{"formula": "Sn3Pb5O8", "sg": "I4mm", "xc": "DFT-PBEsol", "median of the optical transition energies [eV]": 4.400, "directionally averaged hole effective mass (harmonic mean) [m_e]": 2.343}
{"formula": "LiMgIr8Zn2Ga4", "sg": "I4/mmm, No. 139", "xc": "DFT (r2SCAN)", "density ρ [g/cm3]": 15.09, "average nearest-neighbour interatomic distance [Å]": 2.591, "lattice constant a [Å]": 6.011, "lattice parameter c [Å]": 12.05, "mean Ir-site bond distance (CN = 14) [Å]": 2.778}
{"formula": "Zn2TiO4", "sg": "P4122", "xc": "DFT (r2SCAN)", "atomic volume [Å3/atom]": 10.8, "experiment": "volume 10.81 Å³/atom (diffraction)"}
{"formula": "Mg3Hg3Se2Te4", "sg": "P3m1, No. 156", "xc": "DFT (r2SCAN)", "formation energy from the elements [eV atom⁻¹]": -0.71}